DFT results

formula; space group; case; experiment; method; result
HFeSe2; P-1; -; -; PBEsol; "density 5.584 g/cc; mean nearest-neighbor separation 2.048 Å; lattice parameter along the a axis 5.803 Å; b lattice parameter 5.805 Å; unit cell dimension c 8.076 Å; average distance from the Se site to its first coordination shell 2.188 Å"
Lu2Zn17; R-3m; -; a = 8.922, c = 13.102 Å (diffraction); PBE; "density 8.035 g/cc; mean nearest-neighbor separation 2.619 Å; lattice parameter along the a axis 8.932 Å; unit cell dimension c 13.12 Å; ⟨d_NN⟩ (Lu site, 19-fold coordination) 3.260 Å"
Sn5Ge4Pb; R3m; -; -; PBEsol; "density 5.943 g/cc; mean nearest-neighbor separation 2.643 Å; lattice parameter along the a axis 4.396 Å; unit cell dimension c 54.65 Å; ⟨d_NN⟩ (Pb site, 4-fold coordination) 2.856 Å"
CuMn2InTe4; I-42m; -; -; PBE; "density 5.406 g/cc; mean nearest-neighbor separation 2.660 Å; lattice parameter along the a axis 6.254 Å; unit cell dimension c 12.54 Å; ⟨d_NN⟩ (Cu site, 4-fold coordination) 2.606 Å"
SnZnSe2; P4/mmm; -; -; PBE; "density 6.511 g/cc; mean nearest-neighbor separation 3.010 Å; lattice parameter along the a axis 3.532 Å; unit cell dimension c 6.994 Å; ⟨d_NN⟩ (Se site, 14-fold coordination) 3.252 Å"
GeSb2Te4 (GST124); I-4m2; -; GeSb2Te4 (stable, layered, R-3m): density 6.467 g/cm³ (calculated from lattice parameters); PBEsol; "density 6.428 g/cc; mean nearest-neighbor separation 2.962 Å; lattice parameter along the a axis 6.002 Å; unit cell dimension c 11.86 Å; ⟨d_NN⟩ (Sb site, 6-fold coordination) 3.012 Å"
spinel cadmium chromium sulfide; -; biaxial ε_∥ = +0.75%, (001) plane; unstrained CdCr2S4 (spinel, Fd-3m): density 4.26 g/cm³ (X-ray); PBE; "density 4.153 g/cc; mean nearest-neighbor separation 2.436 Å; d_min(Cd–first shell) 2.526 Å; d_max from Cd to its first coordination shell 2.526 Å; perpendicular strain ε_⊥ along the (001) normal -0.915 %"
Y2TiAlO6; P4/mmm; -; -; r2SCAN; "density 5.359 g/cc; mean nearest-neighbor separation 2.017 Å; lattice parameter along the a axis 5.331 Å; unit cell dimension c 3.801 Å; ⟨d_NN⟩ (Y site, 12-fold coordination) 2.673 Å"
WMoP2I2; P-6m2; -; -; PBE+D3(BJ); "density 8.473 g/cc; mean nearest-neighbor separation 2.611 Å; lattice parameter along the a axis 3.328 Å; unit cell dimension c 12.17 Å; ⟨d_NN⟩ (I site, 3-fold coordination) 2.797 Å"
NiPt; P-6m2; -; -; PBEsol; "density 16.14 g/cc; mean nearest-neighbor separation 2.605 Å; lattice parameter along the a axis 2.682 Å; unit cell dimension c 4.191 Å; ⟨d_NN⟩ (Pt site, 12-fold coordination) 2.644 Å"
BaNi2GeAs; C2/m; C2/m order with 56% unlike pairs; -; PBEsol; "density 6.840 g/cc; mean nearest-neighbor separation 2.504 Å; lattice parameter along the a axis 12.00 Å; b lattice parameter 4.155 Å; unit cell dimension c 8.490 Å; angle β between the conventional lattice vectors a and c 112.7 degrees"
ilmenite-type zinc metatitanate; R-3; -; density 5.16 g/cm³, a = 5.079, c = 13.927 Å (ilmenite); PBEsol; "density 5.217 g/cc; mean nearest-neighbor separation 1.902 Å; lattice parameter along the a axis 5.068 Å; unit cell dimension c 13.85 Å; ⟨d_NN⟩ (Zn site, 6-fold coordination) 2.120 Å"
Ga2AlP3; C2221; -; -; PBE; "density 3.442 g/cc; mean nearest-neighbor separation 2.381 Å; lattice parameter along the a axis 5.504 Å; b lattice parameter 16.52 Å; unit cell dimension c 5.506 Å"
LaScTa2O8; P2; -; -; r2SCAN; "density 7.256 g/cc; mean nearest-neighbor separation 1.980 Å; lattice parameter along the a axis 5.109 Å; b lattice parameter 5.722 Å; unit cell dimension c 5.290 Å; angle β between the conventional lattice vectors a and c 94.32 degrees"
Zr2CN; R-3m; -; -; PBEsol; "density 7.036 g/cc; mean nearest-neighbor separation 2.306 Å; lattice parameter along the a axis 3.265 Å; unit cell dimension c 15.99 Å; ⟨d_NN⟩ (Zr site, 6-fold coordination) 2.308 Å"
Mn3Rh2Al3; P-6m2; -; -; PBE; "density 6.130 g/cc; mean nearest-neighbor separation 2.514 Å; lattice parameter along the a axis 4.249 Å; unit cell dimension c 7.822 Å; ⟨d_NN⟩ (Rh site, 11-fold coordination) 2.661 Å"